TaMoN (P4/nmm): calculated and measured properties

Lattice constant a. Calculations give 3.077 Å with r²SCAN, 3.094 Å with PBE and 3.068 Å with PBEsol. Measurements give 3.081 Å (Z phase, filled θ-CuTi type).

Volume. Calculations give 12.33 Å³/atom with optB86b-vdW, 12.49 Å³/atom with PBE, 11.92 Å³/atom with LDA, 12.44 Å³/atom with TPSS, 12.18 Å³/atom with HSE06, 12.33 Å³/atom with r²SCAN, 13.29 Å³/atom with vdW-DF2, 12.26 Å³/atom with the RPA on the volume (on r2SCAN's orbitals), 12.56 Å³/atom with BEEF-vdW, 12.25 Å³/atom with MACE-MPA-0 (machine-learned potential), 12.35 Å³/atom with rSCAN, 12.53 Å³/atom with PET-OMat-S (machine-learned potential), 12.16 Å³/atom with PBEsol and 12.41 Å³/atom with mBEEF. In the lab it is 12.34 Å³/atom (diffraction).

Lattice constant c. Calculations give 7.828 Å with r²SCAN, 7.752 Å with PBEsol and 7.839 Å with PBE. In the lab it is 7.8 Å (Z phase, filled θ-CuTi type).